First-principles data

Ta3Nb2N5 (Amm2); r2SCAN meta-GGA; ΔHf: -1.34 eV/atom
stannite Cu2CdSnSe4 (I-42m), +2% uniaxial strain along [110]; PET-MAD-S 1.6+D3(BJ) (machine-learned potential); cell volume per atom: 24.3 Å^3/atom; vs measured: unstrained Cu2CdSnSe4 (I-42m): volume 24.26 Å³/atom (diffraction)
BaSi2 (P4_132), at the lattice parameters of SrSi2; r2SCAN meta-GGA; min. optical phonon freq. at Γ (imag. as negative): 67.29 1/cm
TlCrVO4 (Pmmn); PBE+U; magnetization M: 0.00 μB/atom
BaFCl (P4/nmm), biaxial ε∥ = -1.5%, (100) plane; AM05; hole conductivity effective mass (directional harmonic mean): 1.443 m_0; total energy per atom referenced to zero strain: 2.667 meV/atom; mean in-plane stress σ∥ (positive = tensile): -1.250 GPa
NaS (Pm-3m); r2SCAN meta-GGA; average DOS within approximately ±0.2 eV of the Fermi level: 0.852 states/eV per atom; average band velocity magnitude at EF: 5.264 10⁵ m/s
Sc2YN3 (Immm); MACE-MPA-0 (machine-learned potential); cell volume per atom: 12.7 Å^3/atom
1T-SnSe2, biaxial ε∥ = -1.2%, (0001) plane; revPBE+D3(BJ); min. optical phonon freq. at Γ (imag. as negative): 130.2 1/cm
Ba2SrTi3O9 (Cmmm), +2.4% axial strain in the [100] direction; AM05; average electron effective mass: 0.55 m_0
MoS2, free-standing 2D crystal, ΔL/L0 = +1.6% along the in-plane direction orthogonal to a shortest lattice vector, other dimensions clamped; SevenNet-l3i5 (machine-learned potential) (remark: without LO-TO splitting); maximum zone-center phonon frequency (no LO-TO splitting): 463 1/cm
Ta3VO10 (Amm2); HSE03 (remark: doubtful: the cell's symmetry or starting geometry may have kept it from a lower structure); calculated Eg^dir: 3.057 eV
pyrochlore La2Ti2O7 (Fd-3m); DFT (PBEsol); calculated energy gap: 2.90 eV; vs measured: La2Ti2O7 (P21): optical gap 4.05 eV (from a Tauc plot, at an unstated temperature, by diffuse reflectance, on a powder)
Cu3Se2Te (P3m1); PET-OMAD-S (machine-learned potential) (remark: without LO-TO splitting); maximum zone-center phonon frequency (no LO-TO splitting): 226 1/cm
spinel ZnFe2O4 (Fd-3m); PBE+U; length of lattice vector a: 8.539 Å; vs measured: a = 8.42 Å (spinel, synthetic)
SnSiC2 (P3m1), ordering with P3m1 symmetry, 38% of pairs unlike; DFT (PBEsol) (remark: doubtful: it includes the strain energy of another functional's geometry); ΔHf: 0.54 eV/atom
HfWO5 (I4mm); HSE06@PBE; calculated energy gap: 3.26 eV
NiAs-type PtBi (P63/mmc); MACE-MPA-0 (machine-learned potential); min. optical phonon freq. at Γ (imag. as negative): 60.49 1/cm
MgGa2S2Se2 (C2); DFT (PBEsol); ΔHf: -0.84 eV/atom
Sr2ScNbO6 (I4/m), +1.5% axial strain in the [100] direction; LAK; total energy per atom referenced to zero strain: 1.889 meV/atom; tension-positive uniaxial stress: 3.218 GPa
ZnSnO2 (Imma); HSE06@PBE; calculated energy gap: 2.11 eV
BiFeO3 (R3c), biaxial ε∥ = -0.5%, (0001) plane; revTPSS (remark: not the ground state); average DOS within approximately ±0.2 eV of the Fermi level: 0.547 states/eV per atom; spin polarization near EF: -57.86 %; max. atomic spin moment ms: 2.917 Bohr magnetons; vs measured: unstrained BiFeO3 (R3c): ordered moment 3.8 μB (for Fe, approximate)
Pb2CuWO6 (I4/m), +1% axial strain in the [001] direction; PET-OMat-S (machine-learned potential); total energy per atom referenced to zero strain: 0.345 meV/atom; tension-positive uniaxial stress: 0.794 GPa
Ga6N5P (P3m1); PET-OMat-S (machine-learned potential); cell volume per atom: 13.0 Å^3/atom
NiC (Fm-3m); DFT (PBE); average DOS within approximately ±0.2 eV of the Fermi level: 0.657 states/eV per atom
ThAu2 (P6/mmm), P = 3 GPa; DFT (PBEsol); average DOS within approximately ±0.2 eV of the Fermi level: 0.593 states/eV per atom; average band velocity magnitude at EF: 5.029 10⁵ m/s
ScInGa2O6 (R3), biaxial ε∥ = +0.75%, (0001) plane; DFT (PBEsol); cell volume per atom: 10.9 Å^3/atom
ScCu2AlO4 (P-3m1); DFT (PBE); elastic stiffness constant C33: 434.7 GPa; elastic stiffness constant C44: 26.78 GPa; Poisson's ratio (Hill): 0.334; aggregate compressional wave velocity VP: 6.852 km s⁻¹; transverse sound velocity vt of the polycrystalline aggregate: 3.417 km s⁻¹; elastic Debye temperature θD: 502.9 K
BiCuSeO (P4/nmm), -0.8% uniaxial strain along [100]; DFT (PBE) (remark: doubtful); tension-positive uniaxial stress: -0.984 GPa
rutile WO2 (P4_2/mnm); DFT (PBE); cell volume per atom: 11.3 Å^3/atom; vs measured: WO2 (P21/c): volume 11.09 Å³/atom (diffraction)
Cu3TaSe3S (R3m), biaxial ε∥ = +0.5%, (11-20) plane; DFT (PBEsol); total energy per atom referenced to zero strain: 0.188 meV/atom; mean in-plane stress σ∥ (positive = tensile): 0.398 GPa
HfMo2N3 (C2/m), +2.4% biaxial strain parallel to (010), zero out-of-plane strain; DFT (PBEsol); mean nearest-neighbour distance: 2.210 Å; d_min(Mo–first shell): 2.193 Å; maximum distance from Mo to its first-shell neighbors: 2.275 Å
Hf2Pd (I4/mmm); DFT-LDA (remark: doubtful: it includes the strain energy of another functional's geometry); ΔHf: -0.51 eV/atom